Computed values

We ran DFT-PBEsol on Na5Al2 [R-3m] and found that its bulk modulus B is 17 GPa.

When rhombohedral AuIrS2 [No. 166] is calculated with PET-OMat-S (machine-learned potential), the volume is 20 Å³ per atom.

When rhombohedral gallium oxide [No. 160] is calculated with HSE06+BSE, the 589 nm refractive index with excitonic contributions included is 2.022. As measured, Ga2O3 (C2/m) has a refractive index of 1.84 (single crystal, at 980 nm, lower of two values).

We ran DFT-PBEsol on tetragonal ordered Hf0.5Zr0.5O2 [No. 119] and found that its lowest zone-center optical phonon frequency (negative if imaginary) is 127.0 cm⁻¹, its average lattice thermal conductivity at 300 K is 14.10 W/m·K, its κ_L (⊥ c, 300 K) is 17.62 W/m·K, its c-axis component of the lattice thermal conductivity tensor at 300 K is 7.075 W/m·K and its mean phonon thermal conductivity κ_ph at 300 K, excluding phonon-isotope scattering is 14.20 W/m·K.

When stannite-type copper zinc germanium selenide is calculated with SG4, the calculated bandgap is 0.0 eV. Experiment gives Cu2ZnGeSe4 (phase not stated) a band gap of 1.63 eV (direct).

When tetragonal SrMgAu2 [No. 123] is calculated with DFT (r2SCAN), the DOS near E_F (about ±0.2 eV) is 0.439 states/eV per atom, the unscreened plasma energy averaged over polarisation directions is 6.420 eV, the unscreened plasma energy in the basal plane is 6.542 eV, the c-axis Drude plasma frequency is 6.167 eV, the directionally averaged resistivity–mean free path product is 11.29 10⁻¹⁶ Ω m² and the basal-plane ρλ is 11.36 10⁻¹⁶ Ω m².

We ran DFT (r2SCAN) on tetragonal iridium oxide [No. 136] (uniaxial [100] strain of -2%) (remark: without LO-TO splitting) and found that its ω_max(Γ) is 760 cm⁻¹. In the lab, unstrained IrO2 (rutile, P42/mnm) shows a highest zone-centre phonon of 752 cm⁻¹ (A1g, highest of Raman-active modes only, Raman scattering).

When tetragonal ordered GaP0.8As0.2 [No. 119] is calculated with mTASK, the hole effective mass (harmonic mean over directions) is 0.223 m_0.

We ran DFT-PBEsol on kesterite-type CZTSe (+1% (001) biaxial strain) and found that its volume is 23 Å³ per atom. Experimentally, unstrained Cu2ZnSnSe4 (I-42m) has a volume of 22.93 Å³/atom (diffraction).

When HgZnSe2 [P3m1] is calculated with hybrid DFT (HSE06), the volume is 26 Å³ per atom.

We ran DFT-PBEsol on NaCl-type magnesium selenide (under 1.5 GPa) and found that its average lattice thermal conductivity at 300 K is 13.86 W/m·K and its mean phonon thermal conductivity κ_ph at 300 K, excluding phonon-isotope scattering is 14.36 W/m·K.

We ran DFT (r2SCAN) on orthorhombic lanthanum gallate (+1.5% (001) biaxial strain, out-of-plane dimension fixed) (remark: without LO-TO splitting) and found that its ω_max(Γ) is 668 cm⁻¹.